Calculated properties

crystal & symmetry & case & method & result & measured \\
\hline
CsCl-type MgPd & Pm-3m & - & r2SCAN meta-GGA & net spin moment 0.0 μB per atom & - \\
B31 nickel monosilicide & - & - & r2SCAN, from the Fermi surface & average plasma frequency ω$_p$ 5.43 eV & plasma energy 3.8 eV (Drude fit to optical constants) \\
LaPt$_4$Hg & #216 & - & DFT-LDA & E$_{form}$ -0.8 eV per atom & - \\
TmAG (Tm$_3$Al$_5$O$_{12}$) & #230 & hydrogen interstitial defect & the study of a defect (r2SCAN, against HSE06's band edges) & ΔH$_f$ of the defect at E$_F$ = E$_{VBM}$ + E$_g$/2 in its most favorable growth limit 1.35 eV & - \\
Mg2ZnO3 & C2/m & - & r2SCAN meta-GGA & shear modulus μ 108 GPa; Young's modulus 268 GPa & - \\
Ag$_4$BeAl$_2$Si$_3$O$_{12}$ & #112 & - & G0W0@r2SCAN & computed difference between the direct and fundamental G0W0 band gaps without excitonic effects 0.00 eV & - \\
Ni$_2$Te & #160 & (0001)-oriented surface & r2SCAN meta-GGA & CO adsorption energy using the regularized-restored SCAN (r²SCAN) functional -1.08 eV & - \\
Ti$_4$N$_5$ & #2 & - & r2SCAN meta-GGA & bulk modulus B 234 GPa & - \\
Ru$_2$Ga$_5$Ge & #58 & hydrogen interstitial defect & DFT (PBEsol) & single-atom hydrogen binding energy in the host -0.01 eV; ΔV$_{rel}$(H_i) -0.7 Å3; difference in total cell magnetic moment (with minus without one interstitial H atom) 0.00 μ_B & - \\
hexagonal lanthanum(III) oxide & - & - & r2SCAN+rVV10 & E$_{form}$ -3.8 eV per atom & formation enthalpy -3.718 eV/atom (hexagonal, 298.15 K) \\
molybdenum monoarsenide (MoAs) & #187 & - & r2SCAN meta-GGA & shear modulus μ 118 GPa; Young's modulus 295 GPa & - \\
Ba$_2$Th$_3$O$_8$ & #2 & (201)-oriented surface & r2SCAN meta-GGA & surface energy 0.7 J m⁻² & - \\